Task: estimate the HSE result for a neutral O monovacancy in Zr6N2O [Pnnm] (36-atom host supercell).
Answer: N(E) within ~0.4 eV of EF 0.476 states/eV per atom

Task: estimate the r²SCAN result for a Zn atom occupying an Al lattice site (site 4 of 4) in WMoPtAl9 [P312] (1 of 27 replaced).
Answer: N(E) within ~0.4 eV of EF 0.422 states/eV per atom

Task: estimate the LDA result for D03 Fe3Ga.
Answer: N(E) within ~0.4 eV of EF 1.060 states/eV per atom, spin polarisation near the Fermi level -28.53 % and maximum site-projected spin moment 2.362 μB
As measured, Fe3Ga (Fm-3m) has an ordered moment of 1.7 μB (for Fe).

Q: What does MS-PBEl give for RhPt5 [P4/mmm]?
A: The N(E) within ~0.4 eV of EF is 1.473 states/eV per atom.

Q: What does GGA-PBEsol give for a neutral P vacancy in ScPd7P2 [I4/mmm] (30-atom cell)?
A: The N(E) within ~0.4 eV of EF is 0.341 states/eV per atom.

Task: estimate the r²SCAN result for a neutral Ti vacancy (site 1 of 2) in Ti4GeC2P [P-6m2] (32-atom cell).
Answer: N(E) within ~0.4 eV of EF 0.431 states/eV per atom

Q: What does HSE give for a Ni atom occupying a Pt lattice site (11-fold site) in Pt2Ge [P31m] (1 of 18 replaced)?
A: The N(E) within ~0.4 eV of EF is 0.160 states/eV per atom.

Q: What does GGA-PBEsol give for Co2CuSn4 [C2/m]?
A: The N(E) within ~0.4 eV of EF is 0.607 states/eV per atom.

Q: What does r²SCAN give for Mg2Ag5Cu [Pbam]?
A: The N(E) within ~0.4 eV of EF is 0.274 states/eV per atom.

Q: What does r2SCAN+D3(BJ) give for an Au atom occupying a Nb lattice site in 2H-NbS2 (1 of 8 replaced) (remark: doubtful: the cells may differ in a second way, such as a distortion that only some of them made, so their differences needn't come from the stated change)?
A: The N(E) within ~0.4 eV of EF is 0.431 states/eV per atom.

Task: estimate the HSE03 result for Sn substituting for Fe in cubic BaFeO3 [Pm-3m] (1 in 8).
Answer: N(E) within ~0.4 eV of EF 0.140 states/eV per atom, spin polarisation near the Fermi level 48.43 %, total spin magnetic moment of the cell 28 μB and maximum site-projected spin moment 3.904 μB

Q: What does r2SCAN+rVV10 give for CaSn2P2 [R-3m]?
A: The N(E) within ~0.4 eV of EF is 0.118 states/eV per atom.

Q: What does GGA-PBEsol give for Hf5Cu3 [P4/mmm]?
A: The N(E) within ~0.4 eV of EF is 0.763 states/eV per atom.

Task: estimate the GGA-PBEsol result for Cu2CdGeSe2Te2 [Fmm2].
Answer: N(E) within ~0.4 eV of EF 0.144 states/eV per atom

Task: estimate the r2SCAN+D3(BJ) result for Y substituting for Ta (14-fold site) in Ta2Se [P4/nmm] (1 in 16).
Answer: N(E) within ~0.4 eV of EF 0.505 states/eV per atom

Q: What does GGA-PBEsol give for Mn substituting for V in MgV2O4 [I41/amd] (1 in 8) (remark: not the ground state)?
A: The N(E) within ~0.4 eV of EF is 0.625 states/eV per atom, the spin polarisation near the Fermi level is 72.36 %, the total spin magnetic moment of the cell is 17.21 μB and the maximum site-projected spin moment is 3.647 μB.